Simulation summary

Within DFT-PBEsol, AlAuNi2Sb2 (space group R3m) ((0001) plane strained biaxially by -3.6%) is found to have a strain perpendicular to the (0001) plane of 4.802 %. AlLa2O6Ru (space group P4/mmm) was studied in DFT-PBEsol, where its volume per atom equals 11 Å³ per atom. As measured, unstrained Sb (amorphous) has a band gap of 0.1 eV. Within DFT-PBE, gray antimony (Sb) ((10-10)-plane biaxial strain: -3%, cell clamped out of plane) is found to have a computed energy band gap of 0.0 eV. In experiments on Ti3Al (P63/mmc), the volume is 16.72 Å³/atom (300 K, diffraction). Within PET-OMat-S (machine-learned potential), D019 trititanium aluminide is found to have a volume per atom of 17 Å³ per atom. Within DFT (LDA), HfO8Ti2W (space group Pmm2) ((001) plane strained biaxially by -0.75%) is found to have a density of states within about 0.4 eV of the Fermi energy of 0.137 states/eV per atom. Ga3NPAs (space group P3m1) was studied in DFT-PBEsol, where its density of states within about 0.2 eV of the Fermi energy equals 0.088 states/eV per atom. Within optB88-vdW, Janus SSeSn (space group P3m1) is found to have a volume per atom of 25 Å³ per atom. rock-salt zinc sulphide was studied in DFT (LDA) (remark: doubtful: it includes the strain energy of another functional's geometry), where its relative energy E_rel (reference: P63mc structure) equals 272.2 meV atom⁻¹. AuCu3-type MgPd3 was studied in DFT-PBE, where its compression modulus equals 128 GPa. ordered Hg0.25Zn0.75S (space group P3m1) ((10-10) plane strained biaxially by -1%) was studied in MACE-MPA-0 (machine-learned potential), where its ΔE vs. the undeformed cell equals 1.473 meV atom⁻¹ and its average in-plane stress (tensile positive) equals -1.092 GPa. silicon disulfide (space group P2_1/c) was studied in PBE+D3(BJ), where its static εr equals 6. ordered AlP0.125As0.875 (space group Pm) was studied in MS2, where its electron effective mass equals 0.32 m₀.